Simulation summary

| crystal | space group | system | measured | method | remark | result |
|---|---|---|---|---|---|---|
| Ge3Si3N8 | Pm | under biaxial strain of +1.6% in the (010) plane, other dimensions fixed | - | GGA-PBEsol | - | calculated band gap 2.93 eV |
| Co4NiAl5 | P4/m | under biaxial strain of -3.6% in the (001) plane, other dimensions fixed | - | GGA-PBE | - | density of states within about 0.2 eV of the Fermi level 0.523 states/eV per atom; spin polarisation near the Fermi level 24.26 %; largest spin moment on one atom 0.210 μB; energy relative to the unstrained cell 39.63 meV/atom; mean in-plane stress, positive in tension -16.09 GPa |
| Ga3AlN4 | P-43m | - | Al0.25Ga0.75N (alloy, amorphous): optical gap = 4.1 eV (film, from transmission cutoff near 300 nm, UV-visible transmission) | GW (G₀W₀@PBE) | - | calculated band gap 3.66 eV |
| Mg2AsCl | R3m | - | - | PBE+D3(BJ) | doubtful | shear modulus (Hill average) 7.02 GPa; Young's modulus (Hill average) 19.55 GPa; elastic constant C11 67.28 GPa; elastic constant C12 47.74 GPa; elastic constant C13 18.37 GPa; elastic constant C33 24.27 GPa |
| ScIn2GaN4 | Cmmm | +1.2% equibiaxial strain in (001) | - | GGA-PBE | - | lattice constant a 6.537 Å; lattice constant b 13.09 Å; lattice constant c 4.554 Å; density 6.825 g/cm³; mean distance to the nearest neighbour 2.238 Å; shortest distance from In to its first shell of neighbours 2.277 Å |
| NbWSe4 | P-6m2 | under uniaxial strain of -4.5% in the [1-100] direction | - | GFN1-xTB (tight binding) | - | calculated band gap 0.00 eV |
| Sr5Hg4Al | P4/mmm | - | - | GGA-PBEsol | - | density 6.960 g/cm³; mean distance to the nearest neighbour 3.393 Å; lattice constant a 3.933 Å; mean distance from the Hg site to its first shell of neighbours 3.547 Å |
| WZ indium(III) arsenide | - | - | InAs (F-43m): volume = 27.79 Å³/atom (diffraction) | DFT-LDA | - | volume 27.3 Å³/atom |
| SnCdS2 | P4/mmm | - | - | LDA (VWN) | - | density of states within about 0.2 eV of the Fermi level 0.188 states/eV per atom |
| Ge5SiN8 | F-43m | uniaxial [001] strain of +1.5%, laterally clamped | - | DFT-LDA | - | calculated smallest direct gap 1.637 eV |
| LiNO2 | Imm2 | - | - | MACE-MPA-0+D3(BJ) (machine-learned potential) | - | volume 10.3 Å³/atom |
| TaWMo2Se8 | P-6m2 | -1% biaxial strain in the (11-20) plane | - | PBE+D3(BJ) | - | lattice constant a 3.295 Å; lattice constant c 25.14 Å; density 8.295 g/cm³; mean distance to the nearest neighbour 2.537 Å; shortest distance from W to its first shell of neighbours 2.533 Å; longest distance from W to its first shell of neighbours 2.542 Å |
| HfZrN2Cl2 | - | two-dimensional crystal | - | GGA-PBEsol | doubtful | electron affinity 4.59 eV |
| B2 nickel monoaluminide | Pm-3m | - | bulk modulus = 166 GPa | GGA-PBE | - | bulk modulus 156 GPa |
| Pt4GeV | P-6m2 | -2.4% equibiaxial strain in (0001) | - | GGA-PBEsol | - | magnetic moment 0.21 μB/atom |
| Sc3C2Cl | P-3m1 | - | - | SevenNet-0 (machine-learned potential) | without LO-TO splitting | highest zone-center phonon 580 cm-1 |
| SrCr2SnO6 | Amm2 | - | - | PBE+U | - | magnetic moment 0.55 μB/atom |
| Fe2PtNi | Pmm2 | - | - | DFT-LDA | - | density of states within about 0.4 eV of the Fermi level 0.916 states/eV per atom; spin polarisation near the Fermi level -31.54 %; largest spin moment on one atom 2.761 μB |
| AuInO3 | C2/c | -3% equibiaxial strain in (010) | - | GGA-PBE | - | volume 13.6 Å³/atom |
| ferric oxychloride (FeOCl) | P2/c | uniaxial [100] strain of -1.5%, laterally clamped | unstrained FeOCl (Pmmn): band gap = 1.9 eV | HSE03 | - | calculated band gap 2.65 eV |
| InGa5Al2N8 | P-42m | - | - | GGA-PBEsol | - | calculated smallest direct gap 1.795 eV |
| sodium (Na) | Im-3m | - | - | rev-vdW-DF2 | - | density of states within about 0.2 eV of the Fermi level 0.448 states/eV per atom; mean Fermi velocity 10.98 10⁵ m/s |
| SnSiO4 | F-43m | - | - | SevenNet-0+D3(BJ) (machine-learned potential) | - | bulk modulus 104 GPa |
| β-PbO2 | P42/mnm | - | highest zone-centre phonon = 653 cm⁻¹ (Raman) | SevenNet-l3i5 (machine-learned potential) | without LO-TO splitting | highest zone-center phonon 560 cm-1 |